DFT results

When Ba2MnTeO6 in Fm-3m (-1.5% biaxial strain in the (001) plane) is calculated with hybrid DFT (HSE06) (remark: not the ground state), the largest spin moment on one atom is 4.393 μB, the energy relative to the unstrained cell is 4.029 meV/atom and the mean in-plane stress, positive in tension is -3.206 GPa. In experiments on unstrained Ba2MnTeO6 (Fm-3m), the ordered moment is 4.34 μB (for Mn, 2.1 K, neutron powder diffraction).
We ran r2SCAN+rVV10 on CaMnCr4Se8 in F-43m (-1% uniaxial strain along [111]) and found that its largest spin moment on one atom is 4.462 μB.
We ran hybrid DFT (HSE06) on Al1 O4 V1 Zn1 in #74 and found that its largest spin moment on one atom is 1.652 μB.
When Ca2 Fe1 O3 in #71 (on the lattice of Sr2FeO3) is calculated with hybrid DFT (HSE06), the largest spin moment on one atom is 3.551 μB.
When LiRuF6 in P312 (+1% biaxial strain in the (11-20) plane) is calculated with vdW-DF-C09, the largest spin moment on one atom is 1.964 μB, the energy relative to the unstrained cell is 0.526 meV/atom and the mean in-plane stress, positive in tension is 0.725 GPa.
We ran LDA (VWN)+U on Ba2 Fe1 Lu1 O6 in #225 (remark: not the ground state) and found that its largest spin moment on one atom is 2.734 μB.
When Hf2 O8 Sn1 V1 in #35 is calculated with WC, the largest spin moment on one atom is 0.966 μB.
We ran DFT (r2SCAN) on CaNi2Sn2O7 in I4/mmm (remark: not the ground state) and found that its largest spin moment on one atom is 1.688 μB.
We ran HSE06+D3(BJ) on Br2 Gd1 H1 in #194 (on the lattice of ErHBr2) and found that its largest spin moment on one atom is 6.830 μB.
We ran PBEsol+U on SrCu3O4 in Cmmm (-0.5% uniaxial strain along [010]) (remark: doubtful) and found that its largest spin moment on one atom is 0.585 μB.
When O5 Ti1 V2 in #63 (on the lattice of Al2TiO5) is calculated with hybrid DFT (HSE06), the largest spin moment on one atom is 1.532 μB.
When B2 Fe1 In1 O6 in #148 (+2% uniaxial strain along [11-20], other dimensions held) is calculated with DFT (r2SCAN) (remark: not the ground state), the largest spin moment on one atom is 4.135 μB, the energy relative to the unstrained cell is 4.311 meV/atom and the uniaxial stress, positive in tension is 6.955 GPa.
When Hf3 P4 V1 in #156 is calculated with DFT (r2SCAN) (remark: doubtful), the largest spin moment on one atom is 1.744 μB.
We ran hybrid DFT (HSE06) on Fe1 Nb2 O9 Pb3 in #164 (on the lattice of Ba3FeNb2O9) and found that its largest spin moment on one atom is 3.709 μB.
We ran r2SCAN+rVV10 on NaMoTl2F6 in Fm-3m (+2% biaxial strain in the (111) plane, other dimensions held) and found that its largest spin moment on one atom is 1.969 μB, its energy relative to the unstrained cell is 4.407 meV/atom and its mean in-plane stress, positive in tension is 2.150 GPa.
We ran PBE0 on Sr3Mg2CoO6 in C2 and found that its largest spin moment on one atom is 2.615 μB.